Computed values

We ran EAM (force field) on titanium (space group Im-3m) and found that its V/N is 17.8 A^3/atom. Experimentally, Ti (Im-3m) has a volume of 17.68 Å³/atom (298 K, diffraction). When Ta3Au (space group P4/mmm) is calculated with EAM (force field) (remark: doubtful: it relaxed to a cell whose proportions differ from the given one's by over 8%), the V/N is 18.4 A^3/atom. In experiments on Ta3Au (Pm-3n), the volume is 17.78 Å³/atom (diffraction). When Ru3AsP (space group P-3m1) (superlattice with a 2 + 2 repeat) is calculated with LDA, the V/N is 14.0 A^3/atom. When Ti6ZnSn (space group P4/mmm) (superlattice with a 1 + 1 repeat) is calculated with PBEsol, the V/N is 16.4 A^3/atom. We ran r2SCAN on Pd3Se (space group Cmcm) and found that its V/N is 16.7 A^3/atom. We ran PBEsol on TaMoRh2 (space group P4/mmm) (superlattice with a 1 + 1 repeat) and found that its V/N is 14.8 A^3/atom. We ran PBEsol on AgHfZrPd (space group P4mm) and found that its V/N is 18.4 A^3/atom. When MgHgCd2Se4 (space group P222_1) (superlattice with a 2 + 2 repeat) is calculated with PBEsol, the V/N is 27.9 A^3/atom.